With DFT (r2SCAN), we obtain for CdS (space group P63mc) a K0 of 60 GPa. When CdS (wurtzite, P63mc) is measured, the bulk modulus is 62 GPa (298 K). With DFT (PBEsol), we obtain for orthorhombic Ba₂SiO₄ (space group No. 62) a lattice parameter along the a axis of 7.458 angstrom, a unit-cell edge length b of 5.751 angstrom, a cell parameter along the c axis of 10.20 angstrom, a theoretical density of 5.570 g/cm^3, an average nearest-neighbor distance of 1.924 angstrom and a minimum distance from O to its nearest neighbors of 1.637 angstrom. Experiment gives it a = 7.507, b = 5.811, c = 10.22 Å (powder XRD, on the paper's own axes) and a density of 5.4 g/cm³.